Computed values

When copper molybdate-III ((010) in-plane biaxial strain of -4.5%) is calculated with LDA (remark: not the ground state), the density of states within about 0.4 eV of the Fermi level is 0.409 states/eV per atom and the largest spin moment on one atom is 0.000 μB.
We ran WC on orthorhombic Nb$_{5}$Pd$_{2}$Zr$_{3}$ [Amm2, no. 38] and found that its density of states within about 0.4 eV of the Fermi level is 1.161 states/eV per atom.
When Au2InO4 [I41/a] is calculated with r2SCAN, the density of states within about 0.4 eV of the Fermi level is 0.472 states/eV per atom.
We ran PBEsol on monoclinic CoNb$_{10}$Rh [C2/m, no. 12] and found that its density of states within about 0.4 eV of the Fermi level is 0.915 states/eV per atom.
When orthorhombic AgGaHf [Amm2, no. 38] is calculated with r²SCAN+SOC, the density of states within about 0.4 eV of the Fermi level is 0.490 states/eV per atom.
When orthorhombic As$_{3}$C$_{2}$Cu [Cmcm, no. 63] is calculated with LDA, the density of states within about 0.4 eV of the Fermi level is 0.326 states/eV per atom.
When tetragonal Au$_{4}$Si [I$\bar{4}$2m, no. 121] is calculated with r2SCAN, the density of states within about 0.4 eV of the Fermi level is 0.132 states/eV per atom.
When tetragonal Lu$_{3}$Ni$_{2}$O$_{6}$ [I4/mmm, no. 139] (lattice parameters set to La$_{3}$Ni$_{2}$O$_{6}$ values) is calculated with HSE06, the density of states within about 0.4 eV of the Fermi level is 0.058 states/eV per atom.
When cubic PtSn [P2$_{1}$3, no. 198] (lattice parameters set to RhSn values) is calculated with HISS, the density of states within about 0.4 eV of the Fermi level is 0.274 states/eV per atom.
When AlB2-type HfB2 [P6/mmm] is calculated with PBEsol, the density of states within about 0.4 eV of the Fermi level is 0.097 states/eV per atom, the Drude plasma energy (mean over directions) is 4.732 eV, the Drude plasma energy (in the basal plane) is 4.813 eV, the Drude plasma energy (along c) is 4.566 eV, the resistivity times mean free path, ρλ (mean over directions) is 21.63 10⁻¹⁶ Ω m² and the resistivity times mean free path, ρλ (in the basal plane) is 20.91 10⁻¹⁶ Ω m².
When rhombohedral Au$_{6}$Nb$_{2}$Ta [R$\bar{3}$m, no. 166] is calculated with r2SCAN, the density of states within about 0.4 eV of the Fermi level is 0.322 states/eV per atom, the highest zone-centre vibration of the computed cell is 182.9 cm⁻¹ and the energy of mixing from NbAu2 and TaAu2 in the P6/mmm structure is -1.165 meV/atom.
When IrSi2 [Cmce] is calculated with rVV10, the density of states within about 0.4 eV of the Fermi level is 0.285 states/eV per atom.
We ran r2SCAN on AlB6N4P3 [R3m] (-1.5% biaxial strain in the (0001) plane) and found that its density of states within about 0.4 eV of the Fermi level is 0.040 states/eV per atom, its energy relative to the unstrained cell is 6.830 meV/atom and its mean in-plane stress, positive in tension is -8.067 GPa.
When trigonal AlAsGa$_{2}$N$_{2}$ [P3m1, no. 156] (lattice parameters set to Ga$_{2}$AlN$_{2}$P values) is calculated with MS-PBEl, the density of states within about 0.4 eV of the Fermi level is 0.111 states/eV per atom.
We ran LDA (VWN) on B2 RuSc and found that its density of states within about 0.4 eV of the Fermi level is 0.957 states/eV per atom.
We ran r²SCAN+SOC on trigonal CMo$_{2}$ [P$\bar{3}$m1, no. 164] and found that its density of states within about 0.4 eV of the Fermi level is 0.512 states/eV per atom.
We ran HSE06 on Al3GaN2PAs [Cm] and found that its density of states within about 0.4 eV of the Fermi level is 0.095 states/eV per atom and its energy of mixing from Ga4N2PAs and Al4N2PAs in the I-42m structure is -5.223 meV/atom.
When 1T-NbS2 [P-3m1] is calculated with rSCAN, the density of states within about 0.4 eV of the Fermi level is 0.514 states/eV per atom.
We ran HSE06 on Al3CuCe [Fmm2] and found that its density of states within about 0.4 eV of the Fermi level is 0.236 states/eV per atom, its spin polarisation near the Fermi level is -1.00 % and its largest spin moment on one atom is 0.986 μB. Experiment gives Al3CuCe (I4mm) an ordered moment of 0.28 μB (for Ce, the largest in an amplitude-modulated structure, below 2.7 K, by neutron diffraction, on a single crystal).
We ran r2SCAN on orthorhombic AgGaSc [Imm2, no. 44] (remark: doubtful: the average over energy may be far from the value at the Fermi level itself, and can even change the other way) and found that its density of states within about 0.4 eV of the Fermi level is 0.504 states/eV per atom.
When AlB2-type chromium diboride [P6/mmm, no. 191] is calculated with PBEsol, the density of states within about 0.4 eV of the Fermi level is 0.750 states/eV per atom, the spin polarisation near the Fermi level is 43.80 %, the highest zone-centre vibration of the computed cell is 948.0 cm⁻¹ and the largest spin moment on one atom is 0.602 μB. Experiment gives it an ordered moment of 0.5 μB (for Cr, in a cycloidal order, by neutron scattering, on a very thin sample).
We ran vdW-DF-cx on orthorhombic C$_{4}$Cr [Pnnm, no. 58] (lattice parameters set to CrB$_{4}$ values) and found that its density of states within about 0.4 eV of the Fermi level is 0.397 states/eV per atom.
We ran HSE06 on orthorhombic OTeY [Cmce, no. 64] and found that its density of states within about 0.4 eV of the Fermi level is 0.155 states/eV per atom, its shear modulus (Hill average) is 30.28 GPa, its Young's modulus (Hill average) is 81.53 GPa, its Poisson's ratio (Hill average) is 0.346, its longitudinal speed of sound in a polycrystal is 4.540 km/s and its transverse speed of sound in a polycrystal is 2.202 km/s.
We ran PBEsol on trigonal GeSn$_{2}$ [P3m1, no. 156] and found that its density of states within about 0.4 eV of the Fermi level is 0.155 states/eV per atom.
When trigonal Al$_{4}$As$_{3}$In$_{2}$N$_{3}$ [P3m1, no. 156] is calculated with r2SCAN, the density of states within about 0.4 eV of the Fermi level is 0.051 states/eV per atom.
We ran LDA on hexagonal SrZn$_{5}$ [P6/mmm, no. 191] and found that its density of states within about 0.4 eV of the Fermi level is 0.387 states/eV per atom.
We ran optB86b-vdW on tetragonal IrPt$_{10}$Rh [I4/mmm, no. 139] and found that its density of states within about 0.4 eV of the Fermi level is 1.512 states/eV per atom.
When orthorhombic B$_{2}$CoNi$_{2}$Sc [Cccm, no. 66] is calculated with LDA (VWN), the density of states within about 0.4 eV of the Fermi level is 0.473 states/eV per atom.
We ran OFR2 on orthorhombic S$_{3}$TeTi$_{2}$ [Pmn2$_{1}$, no. 31] and found that its density of states within about 0.4 eV of the Fermi level is 0.399 states/eV per atom.
We ran LDA on perovskite AlCTi$_{3}$ and found that its density of states within about 0.4 eV of the Fermi level is 0.641 states/eV per atom.
We ran PBEsol on orthorhombic Ni$_{2}$PdSc$_{9}$ [Immm, no. 71] and found that its density of states within about 0.4 eV of the Fermi level is 1.063 states/eV per atom, its shear modulus (Hill average) is 41.64 GPa, its Young's modulus (Hill average) is 104.8 GPa, its highest zone-centre vibration of the computed cell is 252.4 cm⁻¹, its energy of mixing from Sc3Ni and Sc3Pd in the Immm structure is 4.341 meV/atom and its Poisson's ratio (Hill average) is 0.259.
When orthorhombic GaMoNbSc [Cmm2, no. 35] is calculated with HSE06, the density of states within about 0.4 eV of the Fermi level is 0.491 states/eV per atom.